Computed values

compound & space group & system & observed & functional & remark & result \\
\hline
As4Se7 & P-1 & - & - & r2SCAN+rVV10 & - & near-Fermi-level density of states (DOS, window half-width ≈ 0.4 eV) 0.250 states/eV per atom \\
ScPd$_2$Zn$_2$ & P$\bar{3}$m1 & - & - & DFT (PBEsol) & - & near-Fermi-level density of states (DOS, window half-width ≈ 0.2 eV) 0.503 states/eV per atom; direction-averaged Drude plasma frequency 5.252 eV; ħω_p,ab 5.252 eV; ω$_p$ ∥ c 5.252 eV; bulk resistivity × MFP, directional mean 11.31 10⁻¹⁶ Ω m²; basal-plane ρλ 11.46 10⁻¹⁶ Ω m² \\
Sr2Pd2Au2Si3Ge & C2 & - & - & PET-OMat-S (machine-learned potential) & - & bulk modulus B$_0$ 82 GPa \\
HfWSi & Fmmm & - & - & PET-OMat-S (machine-learned potential) & - & G$_{Hill}$ 102.8 GPa; isotropic Young's modulus in the Voigt–Reuss–Hill (VRH) scheme 261.6 GPa; Voigt-Reuss-Hill Poisson ratio ν$_{VRH}$ 0.273; polycrystalline longitudinal elastic wave velocity v$_l$ 4.971 km/s; polycrystalline shear wave velocity 2.778 km/s; Debye temperature Θ$_D$ from the average sound velocity 363.6 K \\
EuLa$_2$Ga$_3$ & P4/mmm & - & - & DFT (PBEsol) & - & average volume per atom 25.2 Å3/atom \\
ordered Mg$_{0.25}$Zn$_{0.75}$S & C2/m & - & - & DFT (PBEsol) & - & ΔE$_f$ -0.78 eV atom⁻¹ \\
Sc3Pt2Ga & P4/mmm & - & - & DFT (PBEsol) & - & elastic stiffness constant C$_{33}$ 156.2 GPa; elastic stiffness constant C$_{44}$ 62.81 GPa; direction-averaged Drude plasma frequency 4.594 eV; ħω_p,ab 5.143 eV; ω$_p$ ∥ c 3.227 eV; bulk resistivity × MFP, directional mean 13.21 10⁻¹⁶ Ω m² \\
CuIn$_3$P$_2$Te$_2$ & P$\bar{4}$m2 & - & - & TASK & - & hole eff. mass (directional harmonic avg.) 0.226 m₀ \\
GaBiS4 & Cmmm & - & - & HSE06 hybrid DFT & - & computed bandgap 0.00 eV \\
AuZnAl$_4$ & I4$_1$/amd & - & - & DFT (PBEsol) & without LO-TO splitting & highest Γ-point phonon frequency 339 cm⁻¹ \\
ordered SnSe$_{0.75}$S$_{0.25}$ & Cm & - & - & r2SCAN meta-GGA & without LO-TO splitting & highest Γ-point phonon frequency 274 cm⁻¹ \\
Sc$_2$Ni$_3$Rh$_3$B$_4$ & Cmmm & - & - & AM05 & - & near-Fermi-level density of states (DOS, window half-width ≈ 0.4 eV) 0.426 states/eV per atom \\
BaMoPO6 & P312, no. 149 & - & - & HSE06 hybrid DFT & not the ground state & lowest optical phonon frequency at Γ (imaginary shown as negative) 92.26 cm⁻¹ \\
Al$_2$GeS & I$\bar{4}$2d & - & - & DFT (PBEsol) & - & static k value 14.0 \\
Ba$_3$Sr$_4$O$_7$ & Immm & ε_[001] = -3.6%, uniaxial & - & DFT (PBEsol) & without LO-TO splitting & highest Γ-point phonon frequency 440 cm⁻¹ \\
TiRhCuGa & F-43m & -1.2% biaxial strain in the (111) plane & - & DFT (PBEsol) & without LO-TO splitting & highest Γ-point phonon frequency 250 cm⁻¹ \\
Ti$_2$NbSi$_3$ & P$\bar{6}$m2 & in the unit cell of Ti$_2$NbAl$_3$ & - & HSE06 hybrid DFT & - & near-Fermi-level density of states (DOS, window half-width ≈ 0.2 eV) 0.378 states/eV per atom \\
Pb$_4$As$_2$ClBr & P2/m & - & - & r2SCAN meta-GGA & - & lowest optical phonon frequency at Γ (imaginary shown as negative) 32.34 cm⁻¹ \\
ordered Ga$_{0.75}$Al$_{0.25}$N & R3m & - & Ga0.75Al0.25N (alloy, P63mc): band gap = 3.95 eV (film, 106 nm, 300 K, spectroscopic ellipsometry) & HSE06 hybrid DFT & - & computed bandgap 3.45 eV \\
AlCd & P-3m1 & 2 + 2 superlattice & - & DFT (PBEsol) & - & average volume per atom 19.0 Å3/atom \\
CdI2-type SiS2 & P-3m1 & at 1.5 GPa & SiS2 (orthorhombic, Ibam) at ambient pressure: density = 2.04 g/cm³ & r2SCAN+D3(BJ) & - & unit-cell parameter a 3.258 angstrom; c 5.663 angstrom; crystal density 2.941 g/cm^3; mean NN distance 2.292 angstrom; minimum first-shell coordination distance d$_{min}$ of Si 2.292 angstrom; longest Si–X distance (X = first-shell neighbor) 2.292 angstrom \\
ordered In$_{0.4}$Al$_{0.6}$Sb & Imm2 & - & - & BLYP+D3(BJ) & doubtful: it includes the strain energy of another functional's geometry & ΔE$_f$ -0.17 eV atom⁻¹ \\
Ca$_2$PbBr$_6$ & C2/m & - & - & r2SCAN+D3(BJ) & - & lowest optical phonon frequency at Γ (imaginary shown as negative) 14.78 cm⁻¹ \\
Mg$_2$GeSiN$_4$ & I$\bar{4}$ & - & - & r2SCAN+D3(BJ) & without LO-TO splitting & highest Γ-point phonon frequency 836 cm⁻¹ \\
Cs$_2$KAsF$_6$ & Fm$\bar{3}$m & - & - & DD-RSH-CAM & - & computed lowest direct bandgap 8.554 eV \\
Pb3Hg5S6Se2 & P3m1 & - & - & DFT (PBEsol) & - & near-Fermi-level density of states (DOS, window half-width ≈ 0.4 eV) 0.151 states/eV per atom \\
NbMo3Se8 & P-6m2 & - & - & r2SCAN+D3(BJ) & without LO-TO splitting & highest Γ-point phonon frequency 349 cm⁻¹ \\
ScInAl$_2$N$_4$ & P2/m & (001)-plane biaxial strain: +1% & - & MACE-MPA-0 (machine-learned potential) & - & energy relative to the unstrained structure 3.150 meV atom⁻¹; ⟨σ$_∥$⟩ (tension positive) 4.784 GPa \\
Sb2OSeS & P1 & - & - & r2SCAN+D3(BJ) & - & effective mass of electrons 0.22 m₀ \\
TaV$_2$Mn & Immm & - & - & HSE06 hybrid DFT & without LO-TO splitting & highest Γ-point phonon frequency 326 cm⁻¹ \\
LaRh$_2$P$_2$ & I4/mmm & - & - & PET-OMat-S (machine-learned potential) & - & elastic stiffness constant C$_{44}$ 1.81 GPa; Voigt-Reuss-Hill Poisson ratio ν$_{VRH}$ 0.402; polycrystalline longitudinal elastic wave velocity v$_l$ 4.061 km/s; polycrystalline shear wave velocity 1.645 km/s; Debye temperature Θ$_D$ from the average sound velocity 212.9 K \\
TiZrSnS$_6$ & Cm & (001)-plane biaxial strain: +0.8% & - & MACE-MPA-0+D3(BJ) (machine-learned potential) & - & average volume per atom 21.3 Å3/atom \\